Calculated properties

compound & symmetry & system & functional & result & experiment \\
\hline
orthorhombic Cs2PtCl3F3 & No. 42 & - & PBEsol & largest normal-mode wavenumber at the simulation cell's Brillouin-zone center 545.2 cm^-1 & - \\
triclinic TiHfTaNbO8 & No. 2 & - & PBEsol+U & magnetic moment per atom 0.10 μ_B/atom & - \\
monoclinic Ni2Cu5 & No. 12 & - & MACE-MPA-0 (machine-learned potential) & minimum optical phonon frequency ω_min at the Γ point (imaginary modes negative) 126.1 cm^-1 & - \\
InGa3P2As2 & Pm & - & PET-OMAD-S (machine-learned potential) & bulk modulus B0 68 GPa & - \\
tetragonal CuScSe2 & No. 122 & - & PBEsol & a-axis length 5.672 Å; c 11.74 Å; ρ_calc 4.684 g/cm^3; avg. NN distance rNN 2.451 Å; minimum distance between any two atoms 2.414 Å & CuScSe2 (trigonal, P-3): density = 5.39 g/cm³ (X-ray) \\
hexagonal WMoSe4 & No. 187 & point defect Te_Se (next to 3 Mo), 1 in 16 & GFN1-xTB (tight binding) & computed largest spacing between adjacent energy levels near the Fermi level 0.962 eV; computed occupied-unoccupied gap 0.962 eV & Mo0.5W0.5Se2 (monolayer, P63/mmc): optical gap = 1.65 eV (monolayer, 12 K, photoluminescence) \\
rhombohedral Ag2Ti3TeP6O24 & No. 146 & - & r²SCAN & heat of formation -2.35 eV per atom & - \\
rhombohedral BaCaF4 & No. 166 & (11-20) surface, 4.1 Å film & PBE0@PBE & ionization energy 9.04 eV & - \\
R8 Si & R-3 & (10-11) surface, 15.0 Å film, hydrogen-capped & PBEsol & slab thickness between the outermost non-H nuclei 14.00 Å; d_min (non-H atoms only) 2.323 Å & - \\
SnSiGeN4 & Pm & - & PET-MAD-S 1.6 (machine-learned potential) & bulk modulus B0 149 GPa & - \\
rhombohedral TaSiC2 & No. 160 & neutral point defect V_Ta, 28-atom cell & PBE & D(E) averaged from about 0.4 eV below to about 0.4 eV above EF 0.242 states/eV per atom & - \\
trigonal InAl2P2As & No. 156 & point defect Si_P (next to 4 Al), 1 in 8 & PBEsol & energy of substitution 2.04 eV & - \\